Computed values

| crystal | symmetry | case | functional | remark | result | experimental value |
|---|---|---|---|---|---|---|
| ZnGeN2 | R3m, no. 160 | - | HSE06 hybrid DFT | - | calculated minimum vertical band gap 0.329 eV | ZnGeN2 (Pna21): band gap = 3.4 eV (photoluminescence) |
| ordered Hf0.25Zr0.75O2 | P-4m2, no. 115 | sheared by +2.25% between the [001] and [110] axes | DFT (PBEsol) | - | strain energy per atom 0.538 meV per atom; tangential stress 0.703 GPa | - |
| TeMoO6 | P4/mbm | at 5 GPa | DFT (PBEsol) | - | average volume per atom 12.4 Å³/atom | - |
| Na2In2GeS6 | Cc, no. 9 | uniaxial strain ε = +2.25% along [100] | HSE06@PBE | - | calculated energy gap 3.19 eV | unstrained Na2In2GeS6 (Cc): band gap = 3.17 eV (powder, 298 K, UV-vis diffuse reflectance) |
| Sc3InAl2N6 | P3m1, no. 156 | 2 GPa | DFT (PBEsol) | - | change in cell volume -0.895 % | - |
| CuTaCo2 | P4/mmm, no. 123 | - | DFT (PBEsol) | - | DOS within ~0.2 eV of EF 0.663 states/eV per atom; mean Fermi speed 1.721 10⁵ m/s; maximum site-projected spin moment 0.000 μB | - |
| MnSe | I-4m2 | -1% biaxial strain in the (110) plane | DFT (PBE) | - | magnetic moment per atom 0.00 μB/atom | - |
| TiSiO4 | P2, no. 3 | - | DFT (PBEsol) | doubtful | electron effective mass m* 5.16 m₀ | - |
| Sc2O2S | P63/mmc | +1% uniaxial strain along [1-100] | HSEsol | - | calculated minimum vertical band gap 3.678 eV | - |
| GaTaC2 | P63mc, no. 186 | - | DFT (PBEsol) | - | average volume per atom 13.5 Å³/atom | - |
| YFe5 | P6/mmm, no. 191 | under biaxial strain of -1% in the (0001) plane | DFT (PBE) | - | DOS within ~0.2 eV of EF 0.819 states/eV per atom; spin polarisation in the vicinity of the Fermi level 14.29 %; maximum site-projected spin moment 1.981 μB | - |
| Pt2CuAl | P4/mmm | +3.6% uniaxial strain along [001], other dimensions held | MACE-MPA-0 (machine-learned potential) | - | strain energy per atom 12.99 meV per atom; uniaxial stress (tension positive) 7.861 GPa | - |
| AgCu2Sn | F-43m | at 4 GPa | DFT (PBE) | - | DOS within ~0.2 eV of EF 0.210 states/eV per atom; mean Fermi speed 12.60 10⁵ m/s | - |
| AlOI | Pmmn, no. 59 | - | PBE+D3(BJ) | without LO-TO splitting | highest-frequency Γ mode without LO–TO splitting 707 cm^-1 | - |
| Al2Se2Te | - | sheet | DFT (PBE) | doubtful | work function Φ 4.87 eV | - |
| Zr3NbMo2N6 | Cm, no. 8 | under biaxial strain of +0.5% in the (010) plane | DFT (PBEsol) | - | DOS within ~0.4 eV of EF 0.331 states/eV per atom; strain energy per atom 0.988 meV per atom; mean in-plane stress (negative in compression) 2.908 GPa | - |
| HfTi3 | Imm2 | -1.2% uniaxial strain along [100] | DFT (PBE) | - | DOS within ~0.2 eV of EF 1.043 states/eV per atom; mean Fermi speed 2.651 10⁵ m/s | - |
| NaLuS2 | R-3m, no. 166 | uniaxial strain ε = +3% along [1-100] | HSE06@PBE | - | calculated energy gap 3.38 eV | - |
| ordered AlP0.75As0.25 | Cm, no. 8 | - | r2SCAN meta-GGA | - | average volume per atom 21.0 Å³/atom | - |
| Cs2SnCl3I3 | R3m | - | DFT (PBEsol) | - | average volume per atom 38.5 Å³/atom | - |
| In4Te3 | R-3m, no. 166 | - | r2SCAN+rVV10 | - | DOS within ~0.2 eV of EF 0.454 states/eV per atom | - |
| VO2 | Fm-3m, no. 225 | 3 GPa | CHGNet 0.3.0 (machine-learned potential) | - | enthalpy relative to anatase 221.2 meV per atom | - |
| Sc3AlN4 | Cmmm | +1% uniaxial strain along [001] | CHGNet 0.3.0 (machine-learned potential) | without LO-TO splitting | highest-frequency Γ mode without LO–TO splitting 623 cm^-1 | - |
| GaLu3O6 | R3, no. 146 | - | DFT (PBEsol) | - | ΔEf -3.14 eV per atom | - |
| Ge-IV | - | 3 GPa | DFT (PBEsol) | - | DOS within ~0.2 eV of EF 0.192 states/eV per atom | - |
| CdTiSb2 | P3m1, no. 156 | - | MACE-MPA-0 (machine-learned potential) | doubtful: it relaxed to a cell whose proportions differ from the given one's by over 8% | min. optical phonon freq. at Γ (imag. as negative) 36.88 cm^-1 | - |
| AgZr2 | I4/mmm, no. 139 | - | DFT (PBEsol) | - | average volume per atom 20.6 Å³/atom | volume = 21.08 Å³/atom (diffraction) |
| KLaZr2O6 | P4/mmm, no. 123 | - | DFT (PBEsol) | - | average volume per atom 13.9 Å³/atom | - |
| ordered W0.5Mo0.5N | Pmm2, no. 25 | uniaxial strain ε = -0.75% along [010] | SevenNet-l3i5 (machine-learned potential) | - | min. optical phonon freq. at Γ (imag. as negative) 46.97 cm^-1 | - |
| Gd3CdAlS7 | P63, no. 173 | - | PBE+U | - | ΔEf -1.86 eV per atom | - |
| CuAl2-type CrSb2 | - | FM | rSCAN | doubtful: it includes the strain energy of another functional's geometry | ΔEf 0.17 eV per atom | - |
| Tl3BiCl6 | Fm-3m, no. 225 | - | rSCAN | doubtful: it includes the strain energy of another functional's geometry | ΔEf -1.08 eV per atom | - |